Task: estimate the r2SCAN+rVV10 result for tetragonal In₂AgPSe₂ (I4̄m2).
Answer: bandgap pressure coefficient α_P 40.7 meV/GPa, calculated dE_g/d ln V -2.40 eV, calculated direct band gap deformation potential ∂E_g,dir/∂ln V -2.40 eV and inverse volume compressibility 59.0 GPa

Q: What does r2SCAN give for trigonal IrCrCaO₆ (P3̄1c)?
A: The bandgap pressure coefficient α_P is -3.9 meV/GPa, the calculated dE_g/d ln V is 0.39 eV, the calculated direct band gap deformation potential ∂E_g,dir/∂ln V is 0.32 eV, the log-log slope of magnetic moment versus volume is 0.47 and the inverse volume compressibility is 102 GPa.

Task: estimate the r2SCAN+rVV10 result for monoclinic In₂Ag₂SiSe₆ (Cc).
Answer: bandgap pressure coefficient α_P -16.6 meV/GPa, calculated dE_g/d ln V 0.60 eV, calculated direct band gap deformation potential ∂E_g,dir/∂ln V 0.60 eV and inverse volume compressibility 36.5 GPa

Task: estimate the r2SCAN result for trigonal ordered Mg₀.₅Cd₀.₅S (P3m1).
Answer: bandgap pressure coefficient α_P 34.9 meV/GPa, calculated dE_g/d ln V -1.96 eV, calculated direct band gap deformation potential ∂E_g,dir/∂ln V -1.96 eV and inverse volume compressibility 56.1 GPa

Q: What does r2SCAN+rVV10 give for monoclinic C₁₁H₉N₃O₂S (P2₁)?
A: The bandgap pressure coefficient α_P is -93.6 meV/GPa, the calculated dE_g/d ln V is 1.09 eV, the calculated direct band gap deformation potential ∂E_g,dir/∂ln V is 1.14 eV and the inverse volume compressibility is 11.6 GPa.

Task: estimate the r2SCAN+rVV10 result for monoclinic PdK₂Br₄Cl₂ (C2/m).
Answer: bandgap pressure coefficient α_P -43.1 meV/GPa, calculated dE_g/d ln V 0.85 eV, calculated direct band gap deformation potential ∂E_g,dir/∂ln V 1.10 eV and inverse volume compressibility 19.8 GPa

Task: estimate the r2SCAN result for ZnPtO3 (R-3).
Answer: bandgap pressure coefficient α_P 14.0 meV/GPa, calculated dE_g/d ln V -2.46 eV, calculated direct band gap deformation potential ∂E_g,dir/∂ln V -2.75 eV and inverse volume compressibility 176 GPa

Task: estimate the r2SCAN+rVV10 result for orthorhombic phosphenic fluoride (P2₁2₁2₁).
Answer: bandgap pressure coefficient α_P 61.5 meV/GPa, calculated dE_g/d ln V -1.28 eV, calculated direct band gap deformation potential ∂E_g,dir/∂ln V -1.52 eV and inverse volume compressibility 20.8 GPa

Task: estimate the r2SCAN+rVV10 result for C3H11ClNOP (P-1).
Answer: bandgap pressure coefficient α_P 192 meV/GPa, calculated dE_g/d ln V -2.80 eV, calculated direct band gap deformation potential ∂E_g,dir/∂ln V -3.38 eV and inverse volume compressibility 14.6 GPa

Task: estimate the r2SCAN result for hexagonal CuLa₃GeS₇ (P6₃).
Answer: bandgap pressure coefficient α_P -9.1 meV/GPa, calculated dE_g/d ln V 0.59 eV, calculated direct band gap deformation potential ∂E_g,dir/∂ln V 0.23 eV and inverse volume compressibility 64.5 GPa

Task: estimate the r2SCAN result for Co(IO3)2 (P21).
Answer: bandgap pressure coefficient α_P -24.7 meV/GPa, calculated dE_g/d ln V 0.68 eV, calculated direct band gap deformation potential ∂E_g,dir/∂ln V 0.53 eV, log-log slope of magnetic moment versus volume 0.00 and inverse volume compressibility 27.7 GPa
In the lab, Co(IO3)2 (P21) shows a bulk modulus of 29.8 GPa (powder, high-pressure X-ray diffraction).

Task: estimate the r2SCAN+rVV10 result for triclinic C₁₃H₇Cl₃O₃ (P1̄).
Answer: bandgap pressure coefficient α_P -177 meV/GPa, calculated dE_g/d ln V 2.18 eV, calculated direct band gap deformation potential ∂E_g,dir/∂ln V 2.18 eV and inverse volume compressibility 12.3 GPa

Task: estimate the r2SCAN result for monoclinic TaHoCa₂O₆ (P2₁/c) (remark: 4f levels left out).
Answer: bandgap pressure coefficient α_P 11.5 meV/GPa, calculated dE_g/d ln V -1.79 eV, calculated direct band gap deformation potential ∂E_g,dir/∂ln V -1.59 eV and inverse volume compressibility 157 GPa

Q: What does r2SCAN give for tetragonal Fe₂Cu₂Sr₃O₅Se₂ (I4/mmm)?
A: The bandgap pressure coefficient α_P is 52.5 meV/GPa, the calculated dE_g/d ln V is -4.99 eV, the calculated direct band gap deformation potential ∂E_g,dir/∂ln V is -5.10 eV, the log-log slope of magnetic moment versus volume is 0.10 and the inverse volume compressibility is 95.0 GPa.

Task: estimate the r2SCAN+rVV10 result for CoVS3 (P21/m).
Answer: bandgap pressure coefficient α_P -12.9 meV/GPa, calculated dE_g/d ln V 1.00 eV, calculated direct band gap deformation potential ∂E_g,dir/∂ln V 1.15 eV, log-log slope of magnetic moment versus volume 1.72 and inverse volume compressibility 77.4 GPa

Q: What does r2SCAN give for α-lithium amide (I4̄)?
A: The bandgap pressure coefficient α_P is 135 meV/GPa, the calculated dE_g/d ln V is -3.85 eV, the calculated direct band gap deformation potential ∂E_g,dir/∂ln V is -4.21 eV and the inverse volume compressibility is 28.5 GPa.

Q: What does r2SCAN give for monoclinic WBiSbO₆ (C2)?
A: The bandgap pressure coefficient α_P is -170 meV/GPa, the calculated dE_g/d ln V is 8.88 eV, the calculated direct band gap deformation potential ∂E_g,dir/∂ln V is 8.34 eV and the inverse volume compressibility is 52.1 GPa.

Q: What does r2SCAN give for monoclinic GaCaLiN₂ (P2₁/c)?
A: The bandgap pressure coefficient α_P is 52.6 meV/GPa, the calculated dE_g/d ln V is -6.04 eV, the calculated direct band gap deformation potential ∂E_g,dir/∂ln V is -6.04 eV and the inverse volume compressibility is 115 GPa.

Task: estimate the r2SCAN result for rhombohedral Mg₉Si₅ (R32).
Answer: bandgap pressure coefficient α_P -11.4 meV/GPa, calculated dE_g/d ln V 0.70 eV, calculated direct band gap deformation potential ∂E_g,dir/∂ln V 0.37 eV and inverse volume compressibility 61.2 GPa

Task: estimate the r2SCAN result for BaAgCuF6 (P312).
Answer: bandgap pressure coefficient α_P -0.9 meV/GPa, calculated dE_g/d ln V 0.05 eV, calculated direct band gap deformation potential ∂E_g,dir/∂ln V 0.08 eV, log-log slope of magnetic moment versus volume 0.03 and inverse volume compressibility 51.9 GPa

Task: estimate the r2SCAN+U result for orthorhombic VNiO₄ (Imma).
Answer: bandgap pressure coefficient α_P 1.9 meV/GPa, calculated dE_g/d ln V -0.25 eV, calculated direct band gap deformation potential ∂E_g,dir/∂ln V -0.47 eV, log-log slope of magnetic moment versus volume 1.13 and inverse volume compressibility 134 GPa

Task: estimate the r2SCAN result for orthorhombic ordered AgSn₀.₅Ge₀.₅S₂ (Ama2).
Answer: bandgap pressure coefficient α_P -76.9 meV/GPa, calculated dE_g/d ln V 2.37 eV, calculated direct band gap deformation potential ∂E_g,dir/∂ln V 2.16 eV and inverse volume compressibility 30.9 GPa

Task: estimate the r2SCAN+rVV10 result for La2GeS5 (P21/c).
Answer: bandgap pressure coefficient α_P 37.2 meV/GPa, calculated dE_g/d ln V -2.24 eV, calculated direct band gap deformation potential ∂E_g,dir/∂ln V -0.79 eV and inverse volume compressibility 60.2 GPa

Q: What does r2SCAN give for SrB2S4 (P21/c)?
A: The bandgap pressure coefficient α_P is -31.0 meV/GPa, the calculated dE_g/d ln V is 1.51 eV, the calculated direct band gap deformation potential ∂E_g,dir/∂ln V is 1.51 eV and the inverse volume compressibility is 48.5 GPa.

Task: estimate the r2SCAN result for monoclinic K₂Cu₅(OH)₄Cl₈·2H₂O (Pc).
Answer: bandgap pressure coefficient α_P -23.5 meV/GPa, calculated dE_g/d ln V 0.56 eV, calculated direct band gap deformation potential ∂E_g,dir/∂ln V 0.56 eV, log-log slope of magnetic moment versus volume 0.07 and inverse volume compressibility 23.8 GPa

Task: estimate the r2SCAN+rVV10 result for rhombohedral Tl₃KRb₄Cl₈ (R3̄m).
Answer: bandgap pressure coefficient α_P -41.6 meV/GPa, calculated dE_g/d ln V 0.88 eV and inverse volume compressibility 21.1 GPa

Task: estimate the r2SCAN+U result for trigonal Mn₂BaF₆ (P3̄1m).
Answer: bandgap pressure coefficient α_P -3.2 meV/GPa, calculated dE_g/d ln V 0.18 eV, calculated direct band gap deformation potential ∂E_g,dir/∂ln V -0.14 eV, log-log slope of magnetic moment versus volume 0.00 and inverse volume compressibility 58.0 GPa

Task: estimate the r2SCAN result for monoclinic PdAg₂SrF₆ (P2₁/c).
Answer: bandgap pressure coefficient α_P -37.9 meV/GPa, calculated dE_g/d ln V 1.71 eV, calculated direct band gap deformation potential ∂E_g,dir/∂ln V 1.62 eV and inverse volume compressibility 45.2 GPa

Task: estimate the r2SCAN+U result for trigonal Fe₂O₇C₂ (P321).
Answer: bandgap pressure coefficient α_P 8.4 meV/GPa, calculated dE_g/d ln V -0.06 eV, calculated direct band gap deformation potential ∂E_g,dir/∂ln V 0.00 eV, log-log slope of magnetic moment versus volume 0.02 and inverse volume compressibility 7.3 GPa

Q: What does r2SCAN give for Na3Tl2InO6 (C2/m)?
A: The bandgap pressure coefficient α_P is 31.2 meV/GPa, the calculated dE_g/d ln V is -2.82 eV, the calculated direct band gap deformation potential ∂E_g,dir/∂ln V is -3.26 eV and the inverse volume compressibility is 90.4 GPa.

Task: estimate the r2SCAN+U result for Mn2VF6 (P42/mnm).
Answer: bandgap pressure coefficient α_P 5.7 meV/GPa, calculated dE_g/d ln V -0.55 eV, calculated direct band gap deformation potential ∂E_g,dir/∂ln V -0.55 eV, log-log slope of magnetic moment versus volume 0.07 and inverse volume compressibility 96.4 GPa

Task: estimate the r2SCAN+rVV10 result for orthorhombic tin(II) bromide (Pnma).
Answer: bandgap pressure coefficient α_P -74.1 meV/GPa, calculated dE_g/d ln V 1.18 eV, calculated direct band gap deformation potential ∂E_g,dir/∂ln V 0.78 eV and inverse volume compressibility 15.9 GPa